MgCrO4 (Cmcm): calculated and measured properties

Volume: calculated: PBEsol+U 12.21 Å³/atom; HSE06+D3 11.72 Å³/atom; PET-OMat-S (machine-learned potential) 12.67 Å³/atom; HSE 12.2 Å³/atom; r²SCAN 12.06 Å³/atom; r2SCAN+rVV10 11.84 Å³/atom; GGA-PBE 12.66 Å³/atom; AM05 12.45 Å³/atom; GGA-PBEsol 12.09 Å³/atom; PET-OMAD-S (machine-learned potential) 12.12 Å³/atom; LDA 11.54 Å³/atom; optPBE-vdW 12.43 Å³/atom; r2SCAN+U 12.06 Å³/atom; MACE-MPA-0 (machine-learned potential) 12.74 Å³/atom | measured: 11.78 Å³/atom (diffraction)